According to DFT (PBEsol), monoclinic SnAl4O8 in C2/m (+1.5% biaxial strain in the (001) plane) has a volume of 10.8 Å3/atom. At the r2SCAN meta-GGA level, rhombohedral SnSb2O6 in R3 (R3 order with 80% unlike pairs) shows a volume of 14.9 Å3/atom. At the rev-vdW-DF2 level, trigonal ScGe2SbTe5 in P3m1 (+0.8% uniaxial strain along [1-100]) shows a volume of 29.3 Å3/atom. At the WC level, rock-salt YSe in Fm-3m shows a volume of 23.1 Å3/atom. Experimentally, it has a volume of 23.19 Å³/atom (diffraction). At the PET-OMat-S (machine-learned potential) level, TiSiO4 in Pmma (+0.75% biaxial strain in the (001) plane) shows a volume of 20.9 Å3/atom. At the vdW-DF level, tetragonal lithium monoarsenide (LiAs) in P4/mmm shows a volume of 17.7 Å3/atom. Experiment gives LiAs (P21/c) a volume of 18.01 Å³/atom (diffraction). According to DFT-LDA, Au in Fm-3m has a volume of 16.9 Å3/atom. Measurements on it find a volume of 16.88 Å³/atom (293 K, diffraction). According to PET-MAD-S 1.6+D3(BJ) (machine-learned potential), monoclinic In6P4SbAs in C2 has a volume of 27.1 Å3/atom.